formula & symmetry & case & expt. & method & remark & result \\
\hline
hexagonal MoSeTe & P$\bar{6}$m2 & - & - & TPSS & - & theoretical band-gap energy 0.56 eV \\
cubic Ti & Im$\bar{3}$m & - & - & GGA-PBE & - & DOS within ~0.2 eV of E$_F$ 2.305 states/eV per atom; average electron speed at the Fermi level 2.968 10⁵ m/s \\
NiAs-type NiTe & P63/mmc & - & density 8.37 g/cm³ (NiAs type, X-ray density, X-ray powder diffraction), a = 3.96, c = 5.38 Å (imgreite, synthetic) & r²SCAN & - & density ρ 8.473 g cm⁻³; average distance from each atom to its closest neighbor 2.653 Å; cell length a 3.990 Å; unit-cell parameter c 5.297 Å; mean Te-site bond distance (CN = 6) 2.657 Å \\
orthorhombic MgPb$_2$S$_2$Se & Immm & (001) biaxial strain, ε$_∥$ = -3.6%, ε$_⊥$ = 0 & - & GGA-PBE & - & energy relative to the unstrained structure 28.01 meV per atom; mean in-plane normal stress in the tension-positive convention -5.359 GPa \\
orthorhombic Se$_4$SnZr & Imma & - & - & MACE-MPA-0 (machine-learned potential) & - & formation energy from the elements -0.80 eV atom⁻¹ \\
tetragonal AlSr$_5$Zn$_4$ & P4/mmm & - & - & GGA-PBEsol & - & theoretical band-gap energy 0.00 eV \\
trigonal AsPSiZn & P3m1 & - & - & PBEsol+D3(BJ) & - & formation energy from the elements -0.11 eV atom⁻¹ \\
corundum-type In2O3 & R-3c & +3.6% biaxial strain in the (0001) plane & - & PW91 & - & energy relative to the unstrained structure 29.12 meV per atom; mean in-plane normal stress in the tension-positive convention 9.918 GPa \\
AlBN2 & P-4m2 & +2% biaxial strain in the (100) plane & - & r²SCAN & doubtful & hole effective mass m$_h$* harmonically averaged over directions 0.724 m_e \\
LiZnN & F-43m & - & density 4.61 g/cm³ (antifluorite type), a = 4.877 Å (C1_b, ordered) & GGA-PBE & - & density ρ 4.797 g cm⁻³; average distance from each atom to its closest neighbor 2.133 Å; cell length a 4.926 Å; mean N-site bond distance (CN = 8) 2.133 Å \\
rhombohedral BiO$_6$RuV$_2$ & R3 & - & - & GGA-PBEsol & not the ground state & cell volume per atom 10.9 Å3/atom \\
Pd3Co2NiSi3 & Pm & on the lattice of Pd3Pt2NiSi3 & - & vdW-DF-C09 & - & DOS within ~0.2 eV of E$_F$ 0.709 states/eV per atom; spin polarization around the Fermi energy -38.15 %; largest single-site spin moment (m$_{max}$) 0.871 μ_B \\
rhombohedral Li$_7$O$_6$V & R3 & - & - & PBE+U & - & cell length a 5.507 Å; unit-cell parameter c 14.15 Å \\
tetragonal CdN$_2$Sn & P$\bar{4}$m2 & in the unit cell of ZnSnN$_2$ & - & HSEsol & - & theoretical band-gap energy 0.63 eV \\
cubic CaO$_3$Ti & Pm$\bar{3}$m & external pressure of 3 GPa & CaO3Ti (Pnma) at ambient pressure: volume 11.18 Å³/atom (diffraction) & DFT-LDA & - & cell volume per atom 10.9 Å3/atom \\
rhombohedral ordered Sc$_{0.5}$In$_{0.5}$N & R$\bar{3}$m & - & - & GGA-PBEsol & - & hole effective mass m$_h$* harmonically averaged over directions 0.413 m_e; polycrystalline shear modulus in the Voigt-Reuss-Hill approximation 121.2 GPa; E$_{VRH}$ 301.6 GPa; C11 382.6 GPa; C12 112.2 GPa \\
AlSb & F-43m & - & band gap 1.63 eV (300 K, bulk) & GGA-PBEsol & - & theoretical band-gap energy 1.17 eV \\
orthorhombic Ag$_5$MnO$_4$ & Pmn2$_1$ & - & - & PBE+U & - & cell volume per atom 15.4 Å3/atom \\
cubic perovskite CaSnO3 & Pm-3m & - & - & GW (G0W0 from PBE) & - & theoretical E$_g$^dir 3.800 eV \\
trigonal ordered Ta$_{0.5}$Nb$_{1.5}$Mo & P$\bar{3}$m1 & - & - & GGA-PBEsol & - & cell volume per atom 16.6 Å3/atom \\
Ni4TiSiO8 & F-43m & +1.6% uniaxial strain along [001], other dimensions held & - & rigid-ion Morse (force field) & - & energy relative to the unstrained structure 2.034 meV per atom; axial stress under uniaxial loading (tensile positive) 3.921 GPa \\
orthorhombic NbO$_6$SbSr$_2$ & Pmm2 & - & - & HSE & - & theoretical band-gap energy 1.18 eV \\
gupeiite (Fe$_3$Si) & - & - & ordered moment 2.2 μB (for Fe) & MS2 & - & DOS within ~0.2 eV of E$_F$ 0.793 states/eV per atom; average electron speed at the Fermi level 1.616 10⁵ m/s; spin polarization around the Fermi energy 56.43 %; largest single-site spin moment (m$_{max}$) 2.450 μ_B \\
MnF2 & P42/mnm & on the lattice of CuF2 & - & GGA-PBEsol & - & average distance from each atom to its closest neighbor 1.989 Å; mean Mn-site bond distance (CN = 6) 2.021 Å \\